GGA-PBEsol run on BaTaNO2 (space group P4/mmm) finished: volume = 14 Å³ per atom
GGA-PBEsol run on cubic ordered Ta0.75Nb0.25C (space group Pm-3m), (001) plane strained biaxially by +2.4% finished: density of states at the Fermi level = 0.348 states/eV per atom
GGA-PBEsol run on tetragonal YTaO4 (space group P-4m2) finished: unit-cell parameter a = 3.556 Å, c lattice constant = 5.335 Å, crystallographic density Dx = 8.217 g/cc, average nearest-neighbor distance = 2.097 Å; vs observed: YTaO4 (phase not stated): density 7.5 g/cm³ (Nb-activated phosphor)
rVV10 run on monoclinic TaTi2Se6 (space group C2/m) finished: formation energy per atom = -1.0 eV/atom
GGA-PBE run on Mn3Co2Ni (space group P4/mmm), -1.6% biaxial strain in the (001) plane finished: unit-cell parameter a = 2.837 Å, c lattice constant = 8.767 Å, crystallographic density Dx = 8.033 g/cc, average nearest-neighbor distance = 2.475 Å, shortest Ni–X distance (X in the first shell) = 2.508 Å, maximum first-shell bond length around nickel = 2.508 Å
mBJ run on rhombohedral NaSbS3 (space group R3c) finished: calculated lowest direct band-gap energy E_dir = 0.710 eV
PBE+D3 run on monoclinic Ge2SiN4 (space group Cc) finished: calculated energy band gap = 2.5 eV
SevenNet-0 (machine-learned potential) run on trigonal InGaAlAs3 (space group P3m1), uniaxial strain ε = +0.75% along [11-20] finished: lowest optical phonon frequency at Γ (imaginary shown as negative) = 42.73 cm^-1
DFT-LDA run on monoclinic Cd2Mn3O8 (space group C2/m), (010) plane strained biaxially by +3% finished: volume = 11 Å³ per atom; vs observed: unstrained Cd2Mn3O8 (C2/m): volume 11.22 Å³/atom (diffraction)
DFT-LDA run on rhombohedral ordered Mg0.5Zn0.5Se (space group R3m), (0001) plane strained biaxially by +1.5% finished: lowest optical phonon frequency at Γ (imaginary shown as negative) = 53.22 cm^-1
AM05 run on tetragonal BaYAs (space group I4/mmm) finished: volume = 27 Å³ per atom
HSE06@PBE run on zinc-blende AlAs, (110) plane strained biaxially by -3% finished: calculated energy band gap = 1.6 eV; vs observed: unstrained AlAs (F-43m): band gap 2.17 eV (300 K, indirect)